Computed values

At the LAK level, CHf4N4Zr [R3m] (+2.4% uniaxial strain along [1-100]) shows a density of states within about 0.2 eV of the Fermi level of 0.286 states/eV per atom.

According to PBEsol, C2SiTa [P63mc] (-2.25% uniaxial strain along [1-100]) has a density of states within about 0.2 eV of the Fermi level of 0.370 states/eV per atom, an energy relative to the unstrained cell of 6.547 meV/atom and a uniaxial stress, positive in tension of -7.553 GPa.

According to PBE, strontium calcium copper antimonide (SrCaCu2Sb2) [P-3m1] (+2% uniaxial strain along [0001]) (remark: doubtful) has a density of states within about 0.2 eV of the Fermi level of 0.090 states/eV per atom.

According to PBE, BaZrGa6 intermetallic [P4/mmm] has a density of states within about 0.2 eV of the Fermi level of 0.499 states/eV per atom.

According to LDA, Te [Pm-3m] (+2.25% shear strain between [100] and [001]) has a density of states within about 0.2 eV of the Fermi level of 0.536 states/eV per atom, a mean Fermi velocity of 16.27 10⁵ m/s, an energy relative to the unstrained cell of -0.027 meV/atom and a shear stress of 0.041 GPa.

According to rVV10, Co2NiIn intermetallic [I4/mmm] has a density of states within about 0.2 eV of the Fermi level of 1.335 states/eV per atom, a mean Fermi velocity of 2.220 10⁵ m/s, a spin polarisation near the Fermi level of -73.22 % and a largest spin moment on one atom of 1.440 μB.

According to PBEsol, an ultrathin sheet of tantalum molybdenum oxide (TaMoO4) (-0.75% biaxial strain in its plane) has a density of states within about 0.2 eV of the Fermi level of 0.310 states/eV per atom, an energy relative to the unstrained cell of 2.942 meV/atom and a mean in-plane stress, positive in tension of -2.479 N/m.

According to r2SCAN, B2 ZrRu [Pm-3m] has a density of states within about 0.2 eV of the Fermi level of 0.248 states/eV per atom and a mean Fermi velocity of 7.457 10⁵ m/s.

In the lab, La (Fm-3m) shows a C11 of 34.5 GPa (fcc, single crystal, 298 K, metastable fcc phase) and a C12 of 20.4 GPa (fcc, single crystal, 298 K, metastable fcc phase). In the lab, La (4-layer polytype, P63/mmc) shows a Young's modulus of 36.6 GPa (CRC handbook value). In the lab, La (dhcp, P63/mmc) shows a shear modulus of 14.3 GPa (300 K). At the PBEsol level, fcc La shows a density of states within about 0.2 eV of the Fermi level of 1.762 states/eV per atom, a mean Fermi velocity of 4.677 10⁵ m/s, a shear modulus (Hill average) of 16.84 GPa, a Young's modulus (Hill average) of 42.18 GPa, an elastic constant C11 of 42.95 GPa and an elastic constant C12 of 21.10 GPa.

At the LDA level, C4GeSn5 [R3m] (at 10 GPa) shows a density of states within about 0.2 eV of the Fermi level of 0.172 states/eV per atom.

According to LDA, yttrium palladium germanide (YPdGe) [F-43m] has a density of states within about 0.2 eV of the Fermi level of 1.185 states/eV per atom and a mean Fermi velocity of 2.437 10⁵ m/s.

According to PBEsol, MoO6Se [P4/mmm] (at 2.5 GPa) has a density of states within about 0.2 eV of the Fermi level of 0.440 states/eV per atom.

According to LDA, rock-salt SiC [Fm-3m] has a density of states within about 0.2 eV of the Fermi level of 0.153 states/eV per atom and a mean Fermi velocity of 5.082 10⁵ m/s.

According to RPBE, ruthenium germanide (Ru2Ge3) [I4/mmm] has a density of states within about 0.2 eV of the Fermi level of 0.686 states/eV per atom, a spin polarisation near the Fermi level of 7.23 % and a largest spin moment on one atom of 0.456 μB.

According to PBEsol, bismuth ruthenium oxide (BiRuO3) [R3c] (-1.2% uniaxial strain along [0001]) has a density of states within about 0.2 eV of the Fermi level of 0.600 states/eV per atom, an energy relative to the unstrained cell of 1.017 meV/atom and a uniaxial stress, positive in tension of -2.127 GPa.

At the vdW-DF-cx level, AlB3Sb4 [Imm2] shows a density of states within about 0.2 eV of the Fermi level of 0.261 states/eV per atom.

According to PBE, iridium palladium silicide (IrPd3Si4) [P4mm] has a density of states within about 0.2 eV of the Fermi level of 0.208 states/eV per atom.

At the PBE level, AgAl intermetallic [P-6m2] shows a density of states within about 0.2 eV of the Fermi level of 0.259 states/eV per atom and a mean Fermi velocity of 9.627 10⁵ m/s.

According to RPBE, hafnium zirconium nickel silicide (HfZrNi2Si4) [Pm] (+3% biaxial strain in the (001) plane) has a density of states within about 0.2 eV of the Fermi level of 0.340 states/eV per atom.

According to PBE, PtTl4 intermetallic [Im-3m] (at 2 GPa) has a density of states within about 0.2 eV of the Fermi level of 0.568 states/eV per atom.

At the PBE level, IrCuAl2 intermetallic [P4/mmm] (at 8 GPa) shows a density of states within about 0.2 eV of the Fermi level of 0.264 states/eV per atom and a mean Fermi velocity of 7.160 10⁵ m/s.

According to vdW-DF-cx, As2Cl2VW [P-6m2] (at 4 GPa) has a density of states within about 0.2 eV of the Fermi level of 0.597 states/eV per atom.

Experimentally, NTi (Fm-3m) has a shear modulus of 176.2 GPa, a Young's modulus of 350 GPa, a C11 of 625 GPa (cubic) and a C12 of 165 GPa (cubic). At the PBE level, rock salt NTi shows a density of states within about 0.2 eV of the Fermi level of 0.426 states/eV per atom, a mean Fermi velocity of 7.016 10⁵ m/s, a shear modulus (Hill average) of 186.9 GPa, a Young's modulus (Hill average) of 458.6 GPa, an elastic constant C11 of 584.4 GPa and an elastic constant C12 of 127.2 GPa.

At the WC level, AlCu intermetallic [Pm-3m] shows a density of states within about 0.2 eV of the Fermi level of 0.317 states/eV per atom and a mean Fermi velocity of 8.967 10⁵ m/s.

According to PBEsol, zirconium tungsten titanium carbide (ZrW3TiC5) [R3m] (at 3 GPa) has a density of states within about 0.2 eV of the Fermi level of 0.429 states/eV per atom.

At the PBEsol level, GeNiPtSi [Pmc21] (+3% uniaxial strain along [001]) shows a density of states within about 0.2 eV of the Fermi level of 0.245 states/eV per atom, an energy relative to the unstrained cell of 6.207 meV/atom and a uniaxial stress, positive in tension of 4.394 GPa.

At the PBEsol level, cobalt silicide (CoSi) [P63/mmc] (started as wurtzite) shows a density of states within about 0.2 eV of the Fermi level of 0.845 states/eV per atom and an energy relative to the P213 structure of 786.5 meV/atom.

At the PBEsol level, TiAl [P-6m2] shows a density of states within about 0.2 eV of the Fermi level of 1.218 states/eV per atom and a mean Fermi velocity of 3.001 10⁵ m/s.

According to PBE, Ba2Si3 [Imm2] has a density of states within about 0.2 eV of the Fermi level of 0.574 states/eV per atom.

At the PBEsol level, BaFe2I2P2 [Immm] (-0.5% uniaxial strain along [100]) (remark: doubtful) shows a density of states within about 0.2 eV of the Fermi level of 0.376 states/eV per atom and a spin polarisation near the Fermi level of 1.43 %.

At the PBE level, In2CuSn intermetallic [C2/m] (at 1 GPa) shows a density of states within about 0.2 eV of the Fermi level of 0.384 states/eV per atom and a mean Fermi velocity of 11.21 10⁵ m/s.

According to LDA, TaRu2Al intermetallic [P4/mmm] (+1.8% shear strain between [100] and [001]) has a density of states within about 0.2 eV of the Fermi level of 0.232 states/eV per atom, a mean Fermi velocity of 5.063 10⁵ m/s, an energy relative to the unstrained cell of 1.725 meV/atom and a shear stress of 2.151 GPa.